First-principles data

crystal & space group & system & experiment & method & remark & result \\
\hline
RbMoSO6 & P312 & - & - & DFT-PBEsol & doubtful & lowest Γ-point phonon frequency excluding acoustic modes (imaginary reported as negative) 69.16 cm⁻¹ \\
InAl2P2Sb & P3m1 & +3.6% biaxial strain in the (0001) plane & - & DFT-r2SCAN & - & out-of-plane strain normal to (0001) -1.703 % \\
BCaPd3 & P4mm, tetragonal & - & - & DFT-HSE06 & - & V/N 15.6 A^3/atom \\
GeMo2 & P4/nmm, tetragonal & - & - & r2SCAN+SOC & - & electronic density of states near the Fermi level (within about 0.2 eV) 0.741 states/eV per atom \\
GeNiPd & P4/nmm, tetragonal & +0.5% uniaxial strain along [110] & - & PET-OMat-S (machine-learned potential) & - & V/N 13.9 A^3/atom \\
Ta3Rh5 & Cmmm & +1.6% biaxial strain in the (001) plane & - & BEEF-vdW & - & calculated bandgap 0.00 eV \\
Au2Ti & I4/mmm, tetragonal & - & volume = 16.74 Å³/atom (diffraction) & DFT-r2SCAN & - & V/N 16.9 A^3/atom \\
GaInS2 & R3m, rhombohedral & - & - & DFT (LDA) & - & ΔHf -0.68 eV per atom \\
Al3Cu2Ti & Pm, monoclinic & - & - & DFT-r2SCAN & - & V/N 14.2 A^3/atom \\
Bi2Ca & Cmcm, orthorhombic & - & - & DFT-PBEsol & - & lowest Γ-point phonon frequency excluding acoustic modes (imaginary reported as negative) 30.61 cm⁻¹ \\
CoFeGe4Mn2Y2 & C222, orthorhombic & - & - & PET-OMat-S (machine-learned potential) & - & aggregate shear-wave velocity VS 2.747 km/s; Debye temperature from elastic constants 357.7 K \\
Ir4SSb4Se3 & R3, rhombohedral & - & - & DFT-PBEsol & - & ΔHf -0.48 eV per atom \\
NaInO2 (sodium indate) & P63/mmc, hexagonal & - & NaInO2 (rhombohedral delafossite, R-3m): band gap = 3.9 eV (powder, diffuse reflectance spectroscopy) & WC & - & calculated bandgap 1.97 eV \\
Ag3Cu2Mg3 & P-62m, hexagonal & - & - & SevenNet-0 (machine-learned potential) & - & elastic stiffness constant C44 22.52 GPa; ν (Hill average) 0.345; polycrystalline longitudinal sound velocity 4.022 km/s; aggregate shear-wave velocity VS 1.958 km/s; Debye temperature from elastic constants 253.6 K \\
As3Ga4InN2 & R3m, rhombohedral & at 3 GPa & - & DFT-HSE06 & - & calculated bandgap 0.00 eV \\
BHfRu3 & Pm-3m, cubic & - & - & DFT-HSE06 & - & ΔHf -0.67 eV per atom \\